Calculated properties

* Li2Mn3AlO8 [P2/c, #13]: PBE+U cell volume per atom 10.1 Å^3/atom
* α-NiS, +3.6% (0001) biaxial strain: LDA cell volume per atom 12.8 Å^3/atom [experimental value: unstrained NiS (P63/mmc): volume = 13.71 Å³/atom (300 K, diffraction)]
* TmNi2Si2 [I4/mmm, #139]: PBE cell volume per atom 15.0 Å^3/atom
* Cd2MgSe3 [P3m1, #156]: PBE (remark: doubtful: it includes the strain energy of another functional's geometry) E_f -0.82 eV atom⁻¹
* TaNb [P4/nmm, #129], -1% (001) biaxial strain: PBE cell volume per atom 18.1 Å^3/atom
* SnSi2O6 [C222], on the lattice of GeSi2O6: PBE computed lowest direct band-gap energy E_dir 3.370 eV
* SiGe [Pmma, #51]: PBEsol E_f 0.01 eV atom⁻¹
* TiMo3Fe8 [P3m1, #156], under uniaxial strain of -1% in the [0001] direction: LDA cell volume per atom 11.3 Å^3/atom